First-principles data

a learned potential, harmonic, on a structure that the potential relaxed and DFT didn't predicts that Aurivillius-phase SrBi2Ta2O9 (Cmc21, orthorhombic) has a lowest Γ-point optical phonon frequency from a machine-learned potential (negative if imaginary) of 38 cm⁻¹, a ML-potential frequency of the top Gamma-point phonon excluding the LO shift of 938 cm⁻¹, a MLIP-predicted frequency of the softest cell-doubling mode (negative for an unstable mode) of 27 cm⁻¹, a frequency of the most unstable phonon mode with a machine-learned interatomic potential (negative, or 0 if all modes are stable) of 0 cm⁻¹, a highest phonon frequency from a machine-learned interatomic potential of 939 cm⁻¹ and a MLIP-predicted mean phonon wavenumber of 317 cm⁻¹.
a learned potential, harmonic, on a structure that the potential relaxed and DFT didn't predicts that Lu12Sb3PO28 (C2/m, monoclinic) has a lowest Γ-point optical phonon frequency from a machine-learned potential (negative if imaginary) of -73 cm⁻¹, a ML-potential frequency of the top Gamma-point phonon excluding the LO shift of 856 cm⁻¹, a MLIP-predicted frequency of the softest cell-doubling mode (negative for an unstable mode) of -72 cm⁻¹, a frequency of the most unstable phonon mode with a machine-learned interatomic potential (negative, or 0 if all modes are stable) of -73 cm⁻¹ and a highest phonon frequency from a machine-learned interatomic potential of 857 cm⁻¹.
a learned potential, harmonic, on a structure that the potential relaxed and DFT didn't gives MnGe3S8F48 (C2/m, monoclinic) a lowest Γ-point optical phonon frequency from a machine-learned potential (negative if imaginary) of 31 cm⁻¹, a ML-potential frequency of the top Gamma-point phonon excluding the LO shift of 952 cm⁻¹, a MLIP-predicted frequency of the softest cell-doubling mode (negative for an unstable mode) of 23 cm⁻¹, a frequency of the most unstable phonon mode with a machine-learned interatomic potential (negative, or 0 if all modes are stable) of 0 cm⁻¹, a highest phonon frequency from a machine-learned interatomic potential of 957 cm⁻¹ and a MLIP-predicted mean phonon wavenumber of 364 cm⁻¹.
a learned potential, harmonic, on a structure that the potential relaxed and DFT didn't gives Li8BiMg48Sc7O64 (I4/mmm, tetragonal) a lowest Γ-point optical phonon frequency from a machine-learned potential (negative if imaginary) of 107 cm⁻¹, a ML-potential frequency of the top Gamma-point phonon excluding the LO shift of 768 cm⁻¹, a frequency of the most unstable phonon mode with a machine-learned interatomic potential (negative, or 0 if all modes are stable) of 0 cm⁻¹, a highest phonon frequency from a machine-learned interatomic potential of 787 cm⁻¹, a MLIP-predicted mean phonon wavenumber of 394 cm⁻¹ and a MLIP ratio of the top to the bottom of the first phonon gap (1 if gapless) of 1.01.
a learned potential, harmonic, on a structure that the potential relaxed and DFT didn't predicts that silver zinc indium telluride (AgZn2InTe4) (I-42m, tetragonal) has a lowest Γ-point optical phonon frequency from a machine-learned potential (negative if imaginary) of 40 cm⁻¹, a ML-potential frequency of the top Gamma-point phonon excluding the LO shift of 185 cm⁻¹, a MLIP-predicted frequency of the softest cell-doubling mode (negative for an unstable mode) of 32 cm⁻¹, a frequency of the most unstable phonon mode with a machine-learned interatomic potential (negative, or 0 if all modes are stable) of 0 cm⁻¹, a highest phonon frequency from a machine-learned interatomic potential of 199 cm⁻¹ and a MLIP-predicted mean phonon wavenumber of 118 cm⁻¹.
a learned potential, harmonic, on a structure that the potential relaxed and DFT didn't predicts that gallium aluminum nitride (Ga2AlN3) (Cmc21, orthorhombic) has a lowest Γ-point optical phonon frequency from a machine-learned potential (negative if imaginary) of 162 cm⁻¹, a ML-potential frequency of the top Gamma-point phonon excluding the LO shift of 730 cm⁻¹, a MLIP-predicted frequency of the softest cell-doubling mode (negative for an unstable mode) of 123 cm⁻¹, a frequency of the most unstable phonon mode with a machine-learned interatomic potential (negative, or 0 if all modes are stable) of 0 cm⁻¹, a highest phonon frequency from a machine-learned interatomic potential of 861 cm⁻¹ and a MLIP-predicted mean phonon wavenumber of 466 cm⁻¹.
a learned potential, harmonic, on a structure that the potential relaxed and DFT didn't gives K2TeS3 (P21/c, monoclinic) a lowest Γ-point optical phonon frequency from a machine-learned potential (negative if imaginary) of 32 cm⁻¹, a ML-potential frequency of the top Gamma-point phonon excluding the LO shift of 380 cm⁻¹, a MLIP-predicted frequency of the softest cell-doubling mode (negative for an unstable mode) of 20 cm⁻¹, a frequency of the most unstable phonon mode with a machine-learned interatomic potential (negative, or 0 if all modes are stable) of 0 cm⁻¹, a highest phonon frequency from a machine-learned interatomic potential of 386 cm⁻¹ and a MLIP-predicted mean phonon wavenumber of 163 cm⁻¹. In the lab, it shows a highest zone-centre phonon of 371 cm⁻¹ (far-infrared spectroscopy).
a learned potential, harmonic, on a structure that the potential relaxed and DFT didn't predicts that MoSi15C16 (I-43m, cubic) (element: Mo) has a lowest Γ-point optical phonon frequency from a machine-learned potential (negative if imaginary) of 165 cm⁻¹, a ML-potential frequency of the top Gamma-point phonon excluding the LO shift of 881 cm⁻¹, a MLIP-predicted frequency of the softest cell-doubling mode (negative for an unstable mode) of 129 cm⁻¹, a frequency of the most unstable phonon mode with a machine-learned interatomic potential (negative, or 0 if all modes are stable) of 0 cm⁻¹, a highest phonon frequency from a machine-learned interatomic potential of 960 cm⁻¹ and a MLIP-predicted mean phonon wavenumber of 586 cm⁻¹.
a learned potential, harmonic, on a structure that the potential relaxed and DFT didn't gives BiGa7Nb8O32 (Cm) a lowest Γ-point optical phonon frequency from a machine-learned potential (negative if imaginary) of -92 cm⁻¹, a ML-potential frequency of the top Gamma-point phonon excluding the LO shift of 970 cm⁻¹, a MLIP-predicted frequency of the softest cell-doubling mode (negative for an unstable mode) of -92 cm⁻¹, a frequency of the most unstable phonon mode with a machine-learned interatomic potential (negative, or 0 if all modes are stable) of -92 cm⁻¹ and a highest phonon frequency from a machine-learned interatomic potential of 1062 cm⁻¹.
a learned potential, harmonic, on a structure that the potential relaxed and DFT didn't gives Hf2(CN2)N2 (P-3m1, trigonal) a lowest Γ-point optical phonon frequency from a machine-learned potential (negative if imaginary) of 116 cm⁻¹, a ML-potential frequency of the top Gamma-point phonon excluding the LO shift of 2093 cm⁻¹, a MLIP-predicted frequency of the softest cell-doubling mode (negative for an unstable mode) of 15 cm⁻¹, a frequency of the most unstable phonon mode with a machine-learned interatomic potential (negative, or 0 if all modes are stable) of 0 cm⁻¹, a highest phonon frequency from a machine-learned interatomic potential of 2278 cm⁻¹ and a MLIP-predicted mean phonon wavenumber of 497 cm⁻¹.
a learned potential, harmonic, on a structure that the potential relaxed and DFT didn't predicts that zinc tungsten oxide (Zn3W2O9) (P21/m, monoclinic) has a lowest Γ-point optical phonon frequency from a machine-learned potential (negative if imaginary) of 59 cm⁻¹, a ML-potential frequency of the top Gamma-point phonon excluding the LO shift of 1017 cm⁻¹, a MLIP-predicted frequency of the softest cell-doubling mode (negative for an unstable mode) of 18 cm⁻¹, a frequency of the most unstable phonon mode with a machine-learned interatomic potential (negative, or 0 if all modes are stable) of 0 cm⁻¹, a highest phonon frequency from a machine-learned interatomic potential of 1036 cm⁻¹ and a MLIP-predicted mean phonon wavenumber of 359 cm⁻¹.
a learned potential, harmonic, on a structure that the potential relaxed and DFT didn't gives La12Sb3PO28 (C2/m, monoclinic) a lowest Γ-point optical phonon frequency from a machine-learned potential (negative if imaginary) of -58 cm⁻¹, a ML-potential frequency of the top Gamma-point phonon excluding the LO shift of 738 cm⁻¹, a MLIP-predicted frequency of the softest cell-doubling mode (negative for an unstable mode) of -59 cm⁻¹, a frequency of the most unstable phonon mode with a machine-learned interatomic potential (negative, or 0 if all modes are stable) of -59 cm⁻¹ and a highest phonon frequency from a machine-learned interatomic potential of 738 cm⁻¹.
a learned potential, harmonic, on a structure that the potential relaxed and DFT didn't predicts that tetragonal Sr2ZnMoO6 has a lowest Γ-point optical phonon frequency from a machine-learned potential (negative if imaginary) of 40 cm⁻¹, a ML-potential frequency of the top Gamma-point phonon excluding the LO shift of 834 cm⁻¹, a MLIP-predicted frequency of the softest cell-doubling mode (negative for an unstable mode) of 23 cm⁻¹, a frequency of the most unstable phonon mode with a machine-learned interatomic potential (negative, or 0 if all modes are stable) of 0 cm⁻¹, a highest phonon frequency from a machine-learned interatomic potential of 834 cm⁻¹ and a MLIP-predicted mean phonon wavenumber of 314 cm⁻¹.
a learned potential, harmonic, on a structure that the potential relaxed and DFT didn't gives Ag2CuAsO4 (P1, triclinic) a lowest Γ-point optical phonon frequency from a machine-learned potential (negative if imaginary) of 63 cm⁻¹, a ML-potential frequency of the top Gamma-point phonon excluding the LO shift of 868 cm⁻¹, a MLIP-predicted frequency of the softest cell-doubling mode (negative for an unstable mode) of 28 cm⁻¹, a frequency of the most unstable phonon mode with a machine-learned interatomic potential (negative, or 0 if all modes are stable) of 0 cm⁻¹, a highest phonon frequency from a machine-learned interatomic potential of 901 cm⁻¹ and a MLIP-predicted mean phonon wavenumber of 305 cm⁻¹.
a learned potential, harmonic, on a structure that the potential relaxed and DFT didn't gives lead magnesium tantalum nitride (PbMg15Ta8N24) (P1, triclinic) a lowest Γ-point optical phonon frequency from a machine-learned potential (negative if imaginary) of 61 cm⁻¹, a ML-potential frequency of the top Gamma-point phonon excluding the LO shift of 882 cm⁻¹, a MLIP-predicted frequency of the softest cell-doubling mode (negative for an unstable mode) of 41 cm⁻¹, a frequency of the most unstable phonon mode with a machine-learned interatomic potential (negative, or 0 if all modes are stable) of 0 cm⁻¹, a highest phonon frequency from a machine-learned interatomic potential of 894 cm⁻¹ and a MLIP-predicted mean phonon wavenumber of 398 cm⁻¹.
a learned potential, harmonic, on a structure that the potential relaxed and DFT didn't gives HfSnO3 (Pbam) a lowest Γ-point optical phonon frequency from a machine-learned potential (negative if imaginary) of 45 cm⁻¹, a ML-potential frequency of the top Gamma-point phonon excluding the LO shift of 806 cm⁻¹, a MLIP-predicted frequency of the softest cell-doubling mode (negative for an unstable mode) of 34 cm⁻¹, a frequency of the most unstable phonon mode with a machine-learned interatomic potential (negative, or 0 if all modes are stable) of 0 cm⁻¹, a highest phonon frequency from a machine-learned interatomic potential of 812 cm⁻¹ and a MLIP-predicted mean phonon wavenumber of 292 cm⁻¹.